Computed values

Within PBE, tetragonal Rb2Sn2H5Br (#123) is found to have a V/N of 22.7 A^3/atom. tetragonal KCuMoN2 (#115) was studied in PET-OMat-S (machine-learned potential), where its V/N equals 16.6 A^3/atom. Within PBEsol, In4Sb3Bi (Pmm2) is found to have a V/N of 35.4 A^3/atom. ScCl2 (Fm-3m) was studied in PBE, where its V/N equals 21.8 A^3/atom. Within PET-OMat-S (machine-learned potential), NaCl-type ScBi is found to have a V/N of 27.5 A^3/atom. tetragonal KGaSe2 (#122) ((001)-plane biaxial strain: +1.6%) was studied in PBEsol, where its V/N equals 28.6 A^3/atom. Within SevenNet-0 (machine-learned potential), tetragonal Mn6AlGaC2 (#123) is found to have a V/N of 11.1 A^3/atom. trigonal Co2NiSi6 (#164) was studied in PBE, where its V/N equals 12.9 A^3/atom. cubic PtFe (#221) was studied in PBEsol (remark: not the ground state), where its V/N equals 13.7 A^3/atom. Measurements on PtFe (P4/mmm) find a volume of 13.70 Å³/atom (diffraction). tetragonal Ba2SnTiO6 (#123) was studied in PBE, where its V/N equals 13.9 A^3/atom. trigonal ZrNb4VN6 (#156) (at p = 12 GPa) was studied in PBEsol, where its V/N equals 10.0 A^3/atom. tetragonal YSc7N8 (#123) was studied in PBEsol, where its V/N equals 11.6 A^3/atom. tetragonal ordered Cd0.5Zn0.5Se (#115) ((001)-plane biaxial strain: +3%) was studied in MACE-MPA-0 (machine-learned potential), where its V/N equals 27.3 A^3/atom. Al2AsSb (R3m) (+1.5% biaxial strain in the (0001) plane) was studied in PET-OMat-S (machine-learned potential), where its V/N equals 27.4 A^3/atom. SrCaSn2O6 (Fm-3m) (at 2.5 GPa) was studied in PBEsol, where its V/N equals 12.9 A^3/atom. orthorhombic CaSrHfSnO6 (#47) was studied in r²SCAN, where its V/N equals 13.5 A^3/atom. Within SevenNet-l3i5 (machine-learned potential), hexagonal AgInPCl (#187) (at p = 4 GPa) is found to have a V/N of 24.8 A^3/atom. Within PBE+D3(BJ), tetragonal CdZn2S3 (#119) ((001)-plane biaxial strain: +2%) is found to have a V/N of 21.7 A^3/atom. Within PBE, rhombohedral Pb2HfTiO6 (#160) is found to have a V/N of 13.6 A^3/atom. monoclinic Ag5CuSn2 (#6) ([001] axis strained uniaxially by -3.6%) was studied in PBE, where its V/N equals 18.5 A^3/atom. trigonal Ga3AsSb2 (#156) was studied in PET-OMAD-S (machine-learned potential), where its V/N equals 26.6 A^3/atom. Within r²SCAN, rhombohedral Ba2LaSbO6 (#148) ((0001)-plane biaxial strain: -1%) is found to have a V/N of 16.0 A^3/atom. Within PBE, Si2CGe (P3m1) is found to have a V/N of 15.6 A^3/atom. Within SevenNet-l3i5 (machine-learned potential), trigonal Sc2BN3 (#164) is found to have a V/N of 9.4 A^3/atom.